Computed values

Compound; Symmetry; Case; Functional; Remark; Result; experiment
orthorhombic PdMnO3; Pmma; -; DFT (r2SCAN); -; largest spin moment on one atom 4.290 μB; -
VS2 (vanadium disulfide); -; 2D sheet, biaxially strained in plane by +1%; PBEsol+U; -; "largest spin moment on one atom 1.226 μB; energy relative to the unstrained cell 2.186 meV/atom; mean in-plane stress, positive in tension 1.225 N/m"; -
Ti2Cl3Br3; -; sheet, +2% biaxial strain in its plane; DFT (PBEsol); -; "largest spin moment on one atom 0.739 μB; energy relative to the unstrained cell 2.355 meV/atom; mean in-plane stress, positive in tension 0.685 N/m"; -
InCr2FeO4Br4; -; sheet; hybrid DFT (HSE06); not the ground state; largest spin moment on one atom 3.993 μB; -
triclinic Ag3VIrO5; P1; -; DFT (r2SCAN); -; largest spin moment on one atom 1.780 μB; -
Ba2LaRuO6; R-3; -; DFT (PBE); -; largest spin moment on one atom 1.908 μB; Ba2LaRuO6 (P-1): ordered moment 1.96 μB (powder, for Ru, neutron diffraction)
hexagonal TaReS2Se2; P-6m2; -; DFT-LDA; doubtful: the smearing may have much effect on the result; largest spin moment on one atom 0.000 μB; -
rhombohedral FePO3; R3m; -1.5% equibiaxial strain in (0001); DFT (PBEsol); -; "largest spin moment on one atom 3.730 μB; mean in-plane stress, positive in tension -3.847 GPa"; -